Compound & Space group & Case & Method & Result & experiment \\
\hline
tetragonal Al$_2$CoFe & P4/mmm, No. 123 & - & SevenNet-0 (machine-learned potential) & volume 11.7 Å^3/atom & - \\
orthorhombic Au$_3$Cu$_2$Sn & Cmmm, No. 65 & - & PET-MAD-S 1.6 (machine-learned potential) & enthalpy of formation 0.03 eV atom⁻¹ & - \\
hexagonal molybdenum digermanide & P6$_2$22, No. 180 & biaxial ε$_∥$ = +0.75%, (0001) plane & HSE & volume 15.0 Å^3/atom & unstrained MoGe2 (Pnma): volume = 15.65 Å³/atom (diffraction) \\
calcite-type InBO3 & R-3c & +1% uniaxial strain along [1-100] & GGA-PBEsol & strain energy per atom 0.636 meV atom⁻¹; longitudinal stress in uniaxial tension (+) or compression (−) 2.161 GPa & - \\